In the lab, Si0.5Ge0.5 (diamond-type random alloy, Fd-3m) shows a highest zone-centre phonon of 490 cm⁻¹ (film, 300 K, Raman scattering). We ran Tersoff (force field) on zinc-blende SiGe (+1% [111] uniaxial strain) (remark: without LO-TO splitting) and found that its highest zone-center phonon frequency is 445 cm⁻¹.
We ran MACE-MPA-0 (machine-learned potential) on Al3ScO6 (R3) and found that its elastic constant C44 is 106.0 GPa, its Poisson's ratio (Hill average) is 0.268, its longitudinal speed of sound in a polycrystal is 9.528 km/s, its transverse speed of sound in a polycrystal is 5.368 km/s and its elastic Debye temperature is 841.2 K.
In experiments on NaCl (Fm-3m), the highest zone-centre phonon is 164 cm⁻¹ (film, far-infrared transmission). When sodium chloride (+2% [001] uniaxial strain) is calculated with PET-MAD-S 1.6 (machine-learned potential) (remark: without LO-TO splitting), the highest zone-center phonon frequency is 179 cm⁻¹.
When ScLiS2 (P3m1) ((0001) biaxial strain, ε = +1%) is calculated with PBE+D3(BJ), the volume is 20.5 Å³ per atom.
We ran GGA-PBEsol on Hf3TiO8 (Pmm2) (remark: doubtful) and found that its mean electron effective mass is 3.33 electron masses.
We ran GGA-PBEsol on CrTaN2 (P-6m2) and found that its volume is 9.4 Å³ per atom.
We ran LDA on GaMn (P2_13) (remark: doubtful: it includes the strain energy of another functional's geometry) and found that its formation energy is 0.01 eV per atom.
When GaAl (R-3m) (-3% biaxial strain in the (0001) plane) is calculated with PBE+D4 (remark: doubtful), the mean Fermi velocity is 14.36 10⁵ m/s.